Calculated properties

Calculations on the cesium rhenium sulfide Cs2Re2S5 in R-3c, #167 with r²SCAN+rVV10 with independent particles and HSE06's gap, at long wavelengths yield an independent-particle birefringence Δn in the long-wavelength limit of 0.031 and a zero-frequency IPA refractive index n(0) of 2.48.
Calculations on Li4ZnO3 in I-4m2 with DFT-r2SCAN yield an optical dielectric constant calculated with r2SCAN of 3.13.
With DFT-r2SCAN, we obtain for the potassium lithium zinc oxide KLiZnO2 in C2/m, #12 an electron density-of-states effective mass of 0.41 m0, a lightest principal electron mass of 0.33 m0, a largest principal value of the conduction-band effective mass tensor of 0.51 m0, a CB to CB+1 separation ΔE at the CBM k-point of 2.71 eV, a hole density-of-states effective mass of 4.76 m0 and an effective hole mass m_h* along the direction of smallest mass of 1.93 m0.
Calculations on the lithium tantalum selenide Li3TaSe4 in P-43m, #215 with r²SCAN+rVV10 with independent particles and HSE06's gap yield an IPA optical dielectric constant of 4.15, an Abbe number of 12.8, a difference in optical absorption threshold between polarizations of 0.00 eV and an abs. coeff. (589 nm) of 0.00 per μm.
With DFT-r2SCAN, we obtain for intermetallic MgHgIn in Pmma, #51 a hyperbolic window width ΔE of 0.00 eV, a C*_ab of 2, a L* of 94, a colour coordinate a* of 1, a b* color value (+ yellow, − blue) of 2 and a smallest principal value of ħω_p of 6.29 eV.
Calculations on the cesium silver chloride CsAgCl3 in I4/mmm, #139 with r²SCAN+rVV10 yield a smallest principal value of ħω_p of 1.70 eV, a flat-surface solar absorptance of 60 %, a plasmonic quality factor −ε_1/ε_2 at 633 nm of 0.44, a spectral reflectance at 633 nm of 30 % and a polarization-dependent reflectance difference (633 nm) of 13 points.
With DFT-HSE06, we obtain for the lithium beryllium antimonide LiBeSb in R3m, #160 a calculated bandgap energy of 1.45 eV.
With DFT-r2SCAN, we obtain for cesium silver bismuth chloride double perovskite in Fm-3m, #225 an optical dielectric constant calculated with r2SCAN of 3.83.
With DFT-r2SCAN, we obtain for intermetallic Ac2AgGa7 in P-4m2, #115 a net spin moment of 0.00 μ_B/atom.
With DFT-r2SCAN, we obtain for the calcium molybdenum boride CaMoB4 in P6/mmm, #191 a volumetric mass density of 4.95 g/cc, a formation energy ΔE_cp relative to the most competing phases of 75 meV atom⁻¹, a cohesive energy (E_coh) of 5.80 eV atom⁻¹ and a density of states at the Fermi level of 0.19 per eV per atom.
With DFT-r2SCAN, we obtain for B1 C2 Sc3 in P4/mmm, #123 a volumetric mass density of 3.42 g/cc, a formation energy ΔE_cp relative to the most competing phases of 151 meV atom⁻¹, a cohesive energy (E_coh) of 6.14 eV atom⁻¹ and a density of states at the Fermi level of 0.44 per eV per atom.
Calculations on kyawthuite (bismuth antimonate) with vdW-DF-cx yield an average volume per atom of 13.0 Å³ per atom. Measurements on it find a volume of 12.86 Å³/atom (293 K, diffraction).